Calculated properties

Sc5GaN6 (space group No. 12) by vdW-DF3-opt2 (remark: doubtful: it includes the strain energy of another functional's geometry) -> heat of formation -1.80 eV atom⁻¹
(1 0 0) Cu2GeS3 surface (space group No. 44), t_film = 5.6 Å by PBEsol -> E_surf 0.48 J m⁻²
LaRu2Sb2 (space group No. 67), Pt dopant on a Ru site (5-fold site), site fraction 1/12 by HISS -> density of electronic states g(E) within roughly 0.4 eV on either side of the Fermi level 0.383 states/eV per atom
Hf3TiAl8 (space group R3m), Sc substituting for Ti, 1 in 4 by r2SCAN -> energy of substitution -0.38 eV
two-layer pseudowollastonite (CaSiO3) (space group C2/c), Mg substituting for Ca (site 2 of 2), 1 in 6 by r2SCAN -> unit cell dimension a 11.67 Å, lattice parameter b 6.840 Å, lattice constant c 10.54 Å, change in average atomic volume -1.569 %
FePtNi2 (space group No. 123) by PBEsol -> unit cell dimension a 3.637 Å, lattice constant c 3.618 Å
NaLi5Te2F2 (space group No. 139) by PBEsol (remark: doubtful) -> reciprocal of the direction-averaged inverse hole effective mass 0.345 m_e
(10-10) BaIrGa2 surface (space group No. 166), t_film = 12.3 Å by LDA -> density of electronic states g(E) within roughly 0.2 eV on either side of the Fermi level 0.578 states/eV per atom
SbSe2 (space group No. 166) by r²SCAN+D3(BJ) -> density of electronic states g(E) within roughly 0.2 eV on either side of the Fermi level 0.618 states/eV per atom
CsMnF4 (space group No. 85) by PBEsol -> maximum spin magnetic moment on a single atom 3.329 μ_B; vs experimental value: ordered moment = 4 μB (for Mn, 2.2 K, neutron powder diffraction)
tetragonal BaWO4 by evGW@r²SCAN -> calculated band-gap energy 7.87 eV
(1 1 0) Lu2ZrO5 surface (space group No. 63), t_film = 7.6 Å by r²SCAN+D3(BJ)-ATM -> CBM depth below vacuum 1.67 eV